- Ca1 La1 Si4 in P6/mmm: DFT (r2SCAN) V/N 20.9 Å3/atom
- N1 Pb1 Y3 in Pm-3m: DFT-PBEsol resistivity of a square wire of width 8 nm at room temperature 54.6 uOhm cm
- Br4 In3 Tl1 in Pmm2: DFT (r2SCAN) electron band mass 0.26 mₑ
- quartz-type germania: DD-RSH-CAM with spin-orbit coupling theoretical bandgap 7.86 eV; vs experiment: band gap = 6.6 eV (hexagonal, quartz type)
- P2 S1 in P3121: optB86b-vdW net magnetization 0.00 Bohr magnetons per atom
- Pa1 Pd2 Ru1 in P4/mmm: DFT-PBEsol net magnetization 0.00 Bohr magnetons per atom
- BaYIO6 in P312: DFT (r2SCAN) crystallographic density D_x 4.91 g/cc, ΔE vs. competing phases 28 meV/atom, energy of cohesion 4.79 eV per atom
- K2 S3 Zr1 in Cmc21, gap: HSE06, wavelength: 589, thickness: 500: r²SCAN+rVV10 with independent particles and HSE06's gap, at 589 nm index of refraction at λ = 589 nm (if hν is below the direct bandgap) 2.23, birefringence Δn at 589 nm for a photon energy below the direct gap 0.230
- Fe1 P4 Ru1 in P21/c: hybrid DFT (HSE06) theoretical bandgap 1.24 eV
- Ar2Hg in P-3m1: r²SCAN+D4 DOS effective mass of electrons m_de 1.94 mₑ, minimum CB to CB+1 separation ΔE_min around the CBM 3.30 eV, m*_e along the lightest axis 0.17 mₑ, splitting between the lowest and next conduction bands at the conduction band minimum 3.53 eV, density of states effective mass of holes m_dh 2.46 mₑ, smallest direct gap between the top two valence bands near the band edge 3.00 eV
- Lu2CI2 in R-3m: r²SCAN+rVV10 crystallographic density D_x 8.11 g/cc, ΔE vs. competing phases -56 meV/atom, energy of cohesion 5.13 eV per atom
- Ba1 Mn1 P2 Zn1 in I-4m2: DFT (r2SCAN) net magnetization 0.00 Bohr magnetons per atom
- Cl4 Na1 Zr1 in P-1: HSE06+D3 V/N 24.0 Å3/atom
- Na2LiSbS4 in I-42m: DFT (r2SCAN) formation enthalpy -0.93 eV per atom
- Ag1 Cd1 O4 V1 in P-421m: DFT (r2SCAN) V/N 17.0 Å3/atom; vs experiment: Ag1 Cd1 O4 V1 (Pnma): volume = 13.29 Å³/atom (diffraction)
- N1 O5 Re2 in P4/mmm: DFT (r2SCAN) formation enthalpy -1.33 eV per atom